DFT results

| Crystal | Symmetry | Case | Functional | Remark | Result | measured |
|---|---|---|---|---|---|---|
| O4 Ti1 Zr1 | P4̄m2 | P = 5 GPa | rigid-ion Morse (force field) | - | lowest q = 0 optical phonon frequency ν_opt (minus sign if imaginary) -169.9 cm-1 | - |
| Ge1 O4 Si1 | P3̄m1 | P = 2 GPa | HSE06@PBE | - | calculated band gap 5.42 eV | - |
| GaAl2As3 | P3m1 | - | DFT-r2SCAN | - | lowest q = 0 optical phonon frequency ν_opt (minus sign if imaginary) 64.07 cm-1 | - |
| C4 Nb1 Si3 | P3m1 | - | SCAN | doubtful: the average over energy may be far from the value at the Fermi level itself, and can even change the other way | electronic density of states near the Fermi level (within about 0.4 eV) 0.164 states/eV per atom | - |
| B1 TlCl | - | - | DFT-PBE | - | volume per atom 35.2 Å3/atom | TlCl (Pm-3m): volume = 29.68 Å³/atom (diffraction) |
| ZrGeSiN4 | Cm | - | DFT-PBEsol | - | calculated smallest valence-to-conduction band gap at the same k-point 0.258 eV | - |
| O1 Sn1 | Pmn2₁ | - | rVV10 | doubtful | c-axis lattice parameter 3.929 Å | - |
| cubic perovskite YAlO3 | Pm-3m | at 5 GPa | MACE-MPA-0 (machine-learned potential) | - | volume per atom 10.0 Å3/atom | YAlO3 (P63/mmc) at ambient pressure: volume = 12.34 Å³/atom (diffraction) |
| Al4 C1 N3 Ti8 | P3̄m1 | - | DFT-PBE | - | electronic density of states near the Fermi level (within about 0.4 eV) 0.452 states/eV per atom | - |
| Mg3 S2 Se1 | P31m | - | DFT-PBEsol | - | calculated band gap 3.00 eV | - |
| TaRu | P4/mmm | +2% biaxial strain in the (110) plane | DFT-PBE | - | electronic density of states near the Fermi level (within about 0.2 eV) 0.996 states/eV per atom; Fermi-surface average of vF 5.001 10⁵ m/s; E_strain 10.94 meV atom⁻¹; average of the two in-plane principal stresses (tension taken as positive) 5.219 GPa | - |
| As3 Ga2 In4 P3 | Cm | - | DFT-r2SCAN | - | minimum first-shell coordination distance d_min of Ga 2.376 Å; longest Ga bond length in the first coordination shell 2.482 Å | - |